Calculated properties

Q: What does HISS give for Au3Sn2Bi2 (space group #12)?
A: The computed band gap Eg is 0.00 eV.

Q: What does HISS give for the (010) surface of AgH3NBr (space group P21/m) (11.8 Å film)?
A: The computed band gap Eg is 4.28 eV.

Task: estimate the DFT-HSE06 result for a (11-20) slab of HfTiN (space group #156) (film thickness 6.2 Å).
Answer: computed band gap Eg 0.00 eV

Q: What does DFT-HSE06 give for tetragonal Ag2CdI4 (space group #121)?
A: The computed band gap Eg is 2.95 eV.

Q: What does DFT-HSE06 give for a (010) slab of SrPd2Al (space group #59) (film thickness 6.9 Å)?
A: The computed band gap Eg is 0.00 eV.

Task: estimate the DFT (LDA) result for a (100) slab of CsCuSe (space group #63) (film thickness 10.9 Å).
Answer: computed band gap Eg 0.78 eV

Q: What does DFT-HSE06 give for a (001) slab of PdNi2Sn4 (space group #12) (film thickness 10.1 Å)?
A: The computed band gap Eg is 0.00 eV.

Experiment gives bulk TiAl (phase not stated) a band gap of 0 eV (metallic, no gap).
Q: What does HISS give for a (0001) slab of TiAl (space group #166) (film thickness 9.1 Å)?
A: The computed band gap Eg is 0.00 eV.

Measurements on LaGaO3 (Pnma) find a band gap of 4.4 eV.
Q: What does DFT-r2SCAN give for rhombohedral perovskite LaGaO3?
A: The computed band gap Eg is 4.44 eV.

Task: estimate the DFT-PBEsol result for the (11-20) surface of NiAs-type TiSe (space group P63/mmc) (8.4 Å film).
Answer: computed band gap Eg 0.00 eV

Q: What does DFT-r2SCAN give for Na2LiCa6N3Te3 (space group #12)?
A: The computed band gap Eg is 0.55 eV.

Task: estimate the optB88-vdW result for a (110) slab of WPtAu (space group #129) (film thickness 9.8 Å).
Answer: computed band gap Eg 0.00 eV

Task: estimate the DFT-HSE06 result for Mn2Ge (space group #194).
Answer: computed band gap Eg 0.00 eV

Task: estimate the DFT-HSE06 result for a (100) slab of LaZn4 (space group #63) (film thickness 9.4 Å).
Answer: computed band gap Eg 0.00 eV

Task: estimate the MGGAC result for PrZnSbO (space group #129).
Answer: computed band gap Eg 0.00 eV

Q: What does LAK give for YSc3BiTe3 (space group #38)?
A: The computed band gap Eg is 0.00 eV.